First-principles data

With r²SCAN, we obtain for Ba2 Cu1 O3 [Immm, #71] (ε_biax = +1.5% in the (001) plane, all other strains zero) (remark: without LO-TO splitting) a highest Γ-point phonon frequency of 464 cm^-1. Calculations on Al1 Ga5 N2 P4 [P3m1, #156] ((11-20) biaxial strain, ε = +0.8%) with PET-OMat-S+D3(BJ) (machine-learned potential) (remark: without LO-TO splitting) yield a highest Γ-point phonon frequency of 596 cm^-1. With r²SCAN, we obtain for Al1 In2 N1 P2 [P3m1, #156] (remark: without LO-TO splitting) a highest Γ-point phonon frequency of 691 cm^-1. Calculations on VMnAl2 [F-43m] with GGA-PBEsol (remark: without LO-TO splitting) yield a highest Γ-point phonon frequency of 423 cm^-1. With r²SCAN, we obtain for S1 Se2 Te1 Zn4 [R3m, #160] (remark: without LO-TO splitting) a highest Γ-point phonon frequency of 309 cm^-1. Calculations on Pb2CdI6 [P-31m] (at 6 GPa) with r²SCAN+D3(BJ) (remark: without LO-TO splitting) yield a highest Γ-point phonon frequency of 144 cm^-1. With HSE, we obtain for LiCu2BiS4 [I-42m] (-1.5% biaxial strain in the (001) plane) (remark: without LO-TO splitting) a highest Γ-point phonon frequency of 402 cm^-1. With rVV10, we obtain for Sn3GeS2Se6 [P3m1] (-0.8% biaxial strain in the (0001) plane) (remark: without LO-TO splitting) a highest Γ-point phonon frequency of 302 cm^-1. Calculations on Cl6 Hg1 Pt1 [C2/m, #12] (+3% [001] uniaxial strain, lateral dimensions fixed) with rVV10 (remark: without LO-TO splitting) yield a highest Γ-point phonon frequency of 304 cm^-1. With r²SCAN, we obtain for copper zinc tin selenide (Cu2ZnSnSe4) [I-42m, #121] (remark: without LO-TO splitting) a highest Γ-point phonon frequency of 228 cm^-1. Experiment gives Cu2ZnSnSe4 (I-4) a highest zone-centre phonon of 236 cm⁻¹ (powder, Raman). Calculations on Ag2 La2 S5 Se1 Sr2 [Cm, #8] with GGA-PBEsol (remark: without LO-TO splitting) yield a highest Γ-point phonon frequency of 294 cm^-1. With Stillinger-Weber (force field), we obtain for Cd5S3Te2 [I-4m2] (-0.75% uniaxial strain along [001]) (remark: without LO-TO splitting) a highest Γ-point phonon frequency of 376 cm^-1.